Crystal  Space group  System  Theory  Remark  Result  experimental value
Fe14AlPb  #65  at the lattice parameters of Fe14AlGe  DFT (PBEsol)  -  aggregate compressional wave velocity V_P 6.133 km/s; transverse wave speed c_T in a polycrystalline solid 3.265 km/s; Debye temperature Θ_D from the average sound velocity 487.2 K  -
TaNb5C3S6  #8  -  r²SCAN+D3(BJ)  -  atomic volume 15.8 Å³ per atom  -
CsCl-type CuY  -  -  DFT (PBEsol)  -  theoretical band gap 0.00 eV  band gap = 0 eV (B2 (CsCl type), a metal, no gap)
C6H4FNO2  #1  at p = 2 GPa  rVV10  -  electron effective mass m* 2.11 m_0  -
Ti3SSe3Te2  #156  -  N12-SX  -  theoretical band gap 0.00 eV  -
CsHgSbCl6  #149  -  hybrid DFT (HSE06)  -  atomic volume 36.6 Å³ per atom  -
CdMnAu2  Fm-3m  -  TM  -  formation enthalpy -0.09 eV per atom  -
Sn3Ge2  #8  [100], [010] shear strain component = +3.6%  DFT (PBEsol)  -  average DOS within approximately ±0.2 eV of the Fermi level 0.437 states/eV per atom; strain energy per atom 2.034 meV per atom; shear stress 0.762 GPa  -
Ru4Ni5Pt  #38  -  DFT (r2SCAN)  -  atomic volume 12.2 Å³ per atom  -
In2Cu3  R-3m  -  rVV10  doubtful: it relaxed to a cell whose proportions differ from the given one's by over 8%  average DOS within approximately ±0.2 eV of the Fermi level 0.387 states/eV per atom  -
cubic ScPb2TaO6  -  -  hybrid DFT (HSE06)  -  a 8.130 Å; crystal density 9.100 g/cm³; average nearest-neighbor distance ⟨d_NN⟩ 2.169 Å  a = 8.136 Å (powder X-ray diffraction)
Cr2TaMoC4  #25  Pmm2-type order, 22% pairs of dissimilar atoms  PET-OMat-S (machine-learned potential)  -  relative energy taking the Pmm2 atomic ordering with 44% unlike-species pairs as zero -2.387 meV per atom  -
MoRu2Zn  #225  -  RPA@r²SCAN  -  formation enthalpy -0.09 eV per atom  -
KSc2NbO6  #12  -  DFT (PBEsol)  -  atomic volume 12.4 Å³ per atom  -
Cs2Rh2NiS4  #67  -  DFT (r2SCAN)  doubtful  electron effective mass m* 3.60 m_0  -
Ba3Ag2P4  C2/m  -  DFT (PBEsol)  -  avg. NN distance at the P site (3 neighbors) 2.445 Å  -
Ba2NbMoO6  #225  at p = 10 GPa  vdW-DF2  not the ground state  net spin moment 0.04 μB per atom  -
B5AlP5As  P3m1  +3% uniaxial strain along [11-20]  DFT-LDA  -  average DOS within approximately ±0.4 eV of the Fermi level 0.060 states/eV per atom  -
Sn13C  #44  -  DFT (r2SCAN)  -  atomic volume 32.0 Å³ per atom  -
Sc4AsSb2Bi  #10  at p = 1.5 GPa  DFT (r2SCAN)  -  average DOS within approximately ±0.2 eV of the Fermi level 0.143 states/eV per atom  -
Ag12AuSb3  #42  -  N12  doubtful: the average over energy may be far from the value at the Fermi level itself, and can even change the other way  average DOS within approximately ±0.4 eV of the Fermi level 0.254 states/eV per atom  -
TaPt5  #189  -  DFT (PBEsol)  -  atomic volume 15.3 Å³ per atom  -
BaSrCaFeSe6  #131  -  SOGGA  -  net spin moment 0.26 μB per atom  -
C4H10N2O4  #56  (010) biaxial strain, ε = +2%  r²SCAN+D3(BJ)-ATM  -  electron effective mass m* 2.86 m_0  -